Computed values

Y2Ni3P4 (P-4m2) by PET-OMat-S (machine-learned potential) => lowest q = 0 optical phonon frequency ν_opt (minus sign if imaginary) 114.3 cm⁻¹
WRu3Co2 (P-6m2) by HISS (remark: doubtful) => lowest q = 0 optical phonon frequency ν_opt (minus sign if imaginary) 52.46 cm⁻¹
Cd4BeTe5 (R3m) by r²SCAN => lowest q = 0 optical phonon frequency ν_opt (minus sign if imaginary) 21.79 cm⁻¹
MgZn2Se3 (I-4m2), under biaxial strain of -1% in the (001) plane by PBEsol => lowest q = 0 optical phonon frequency ν_opt (minus sign if imaginary) 49.35 cm⁻¹, lattice thermal conductivity at 300 K, averaged over x, y and z 11.74 W/m-K, phonon thermal conductivity perpendicular to the c-axis at 300 K 13.13 W/m-K, κ_l,avg (300 K, no isotope scattering) 12.23 W/m-K [measured: unstrained MgZn2Se3 (alloy, P63mc): thermal conductivity 2.287 W/(m K) (295 K, photopyroelectric calorimetry)]
Sc3Pd2Pt (P4/mmm) by PBEsol => lowest q = 0 optical phonon frequency ν_opt (minus sign if imaginary) 66.90 cm⁻¹
ordered In0.6Al0.4Sb0.4As0.6 (R3m), -2% [1-100] uniaxial strain by PET-MAD-S 1.6 (machine-learned potential) => lowest q = 0 optical phonon frequency ν_opt (minus sign if imaginary) 29.42 cm⁻¹
LiNbO3-type ZnSnO3 (R3c) by PBEsol => lowest q = 0 optical phonon frequency ν_opt (minus sign if imaginary) 108.7 cm⁻¹, lattice thermal conductivity at 300 K, averaged over x, y and z 7.471 W/m-K, phonon thermal conductivity perpendicular to the c-axis at 300 K 7.211 W/m-K, κ_ph ∥ c at 300 K 7.990 W/m-K, κ_l,avg (300 K, no isotope scattering) 7.556 W/m-K
Na2SiS3 (Cmc21) by r²SCAN+D3(BJ)-ATM => lowest q = 0 optical phonon frequency ν_opt (minus sign if imaginary) 72.32 cm⁻¹, average high-frequency dielectric constant 3.546, long-wavelength refractive index n_∞ averaged over polarisation directions 1.883
ordered Hf0.5Zr0.5STe (P3m1) by optPBE-vdW => lowest q = 0 optical phonon frequency ν_opt (minus sign if imaginary) 14.05 cm⁻¹
AgGaGeSe4 (I-4) by PET-OMat-S (machine-learned potential) => lowest q = 0 optical phonon frequency ν_opt (minus sign if imaginary) 45.89 cm⁻¹, lattice thermal conductivity at 300 K, averaged over x, y and z 2.135 W/m-K, phonon thermal conductivity perpendicular to the c-axis at 300 K 2.035 W/m-K, κ_ph ∥ c at 300 K 2.333 W/m-K, κ_l,avg (300 K, no isotope scattering) 2.150 W/m-K
ZrSnO4 (Cmmm) by PBEsol => lowest q = 0 optical phonon frequency ν_opt (minus sign if imaginary) 118.3 cm⁻¹, lattice thermal conductivity at 300 K, averaged over x, y and z 27.05 W/m-K, κ_l,avg (300 K, no isotope scattering) 27.77 W/m-K
CoVO3 (Cmcm) by PBEsol (remark: doubtful) => lowest q = 0 optical phonon frequency ν_opt (minus sign if imaginary) 45.02 cm⁻¹